LaRu₂GeSi (#107) / PET-MAD-S 1.6 (machine-learned potential) / volume per atom 18.4 Å^3/atom
InBiS₂ (#12) / PET-OMat-S (machine-learned potential) / volume per atom 27.7 Å^3/atom
CaAgO₂ (#123) / SevenNet-l3i5 (machine-learned potential) / volume per atom 13.5 Å^3/atom
GdCuAl4Ge2 (R-3m) / GGA-PBEsol / volume per atom 18.6 Å^3/atom
MoCr2Ge (Ama2) / GGA-PBEsol / volume per atom 12.8 Å^3/atom
CoB (#62), +1.5% biaxial strain in the (100) plane / r²SCAN / volume per atom 7.7 Å^3/atom [experiment: unstrained CoB (Pnma): volume 7.86 Å³/atom (diffraction)]
C₁₂H₈O₄S₄ (#20), -2.4% biaxial strain in the (001) plane / r²SCAN+D3(BJ) / volume per atom 10.4 Å^3/atom [experiment: unstrained C12H8O4S4 (C2221): volume 11.22 Å³/atom (293 K, diffraction)]
In7AlSb8 (Amm2) / r²SCAN+D3(BJ) / volume per atom 33.9 Å^3/atom
Co3Si (Cmcm) / HSE (remark: doubtful: it relaxed to a cell whose proportions differ from the given one's by over 8%) / volume per atom 11.6 Å^3/atom
BaSrAgBi (#216) / HSE / volume per atom 35.3 Å^3/atom
MgZnO₂ (#12), +1.5% biaxial strain in the (001) plane / rigid-ion Morse (force field) / volume per atom 9.5 Å^3/atom
ReCoSi (#189) / MACE-MPA-0 (machine-learned potential) / volume per atom 12.1 Å^3/atom
C8H4As2 (P21/c), at 3 GPa / r²SCAN+D3(BJ) / volume per atom 12.1 Å^3/atom
Fe3Ir (P63/mmc), -1.5% biaxial strain in the (0001) plane / MACE-MPA-0 (machine-learned potential) / volume per atom 12.1 Å^3/atom
C11H8BrN3O (P-1), at 3 GPa / PET-OMat-S+D3(BJ) (machine-learned potential) / volume per atom 9.0 Å^3/atom [experiment: C11H8BrN3O (P-1) at ambient pressure: volume 10.80 Å³/atom (173 K, diffraction)]
Si5C (P2/m), -2.25% biaxial strain in the (001) plane / Tersoff (force field) / volume per atom 15.6 Å^3/atom
K₂NaYCl₆ (#148), -3% biaxial strain in the (0001) plane / GGA-PBEsol / volume per atom 27.7 Å^3/atom
LiZnIn₂ (#166) / r²SCAN / volume per atom 20.8 Å^3/atom
body-centered tetragonal NbO₂ (#88), +0.5% biaxial strain in the (001) plane / vdW-DF3-opt1 / volume per atom 11.8 Å^3/atom [experiment: unstrained NbO2 (I41/a): volume 11.71 Å³/atom (diffraction)]
Au₇Ag₂In₂ (#12), -0.5% uniaxial strain along [001] / r²SCAN / volume per atom 19.3 Å^3/atom
Au7Pb (Fm-3m) / mBEEF / volume per atom 18.2 Å^3/atom
MgHg₃S₄ (#160), -1% uniaxial strain along [1-100] / HSE / volume per atom 25.1 Å^3/atom
zincblende AlN, at 9 GPa / vdW-DF-cx / volume per atom 10.2 Å^3/atom [experiment: AlN (P63mc) at ambient pressure: volume 10.43 Å³/atom (diffraction)]
BTl₃Al₃Sb₇ (#160) / SevenNet-l3i5 (machine-learned potential) / volume per atom 31.4 Å^3/atom
MgTi3Ru4 (R-3m), +1% biaxial strain in the (0001) plane / PET-OMat-S (machine-learned potential) / volume per atom 14.8 Å^3/atom
beta-PbO, +2% uniaxial strain along [010] / optB88-vdW / volume per atom 20.1 Å^3/atom [experiment: unstrained PbO (Pbcm): volume 19.08 Å³/atom (diffraction)]
In₅AlP₂As₄ (#99), +2% uniaxial strain along [110] / GGA-PBEsol / volume per atom 21.5 Å^3/atom
CaPbMo2O8 (I-4) / r²SCAN / volume per atom 14.0 Å^3/atom
AuCu (#221) / AM05 / volume per atom 14.1 Å^3/atom [experiment: AuCu (P4/mmm): volume 14.39 Å³/atom (diffraction)]
TaCrIr6 (P4/mmm) / SevenNet-l3i5 (machine-learned potential) / volume per atom 14.5 Å^3/atom
NaSbSe₂ (#15) / GGA-PBEsol / volume per atom 25.6 Å^3/atom
Mg₂PbCl₆ (#162), +3% biaxial strain in the (0001) plane / r²SCAN / volume per atom 25.7 Å^3/atom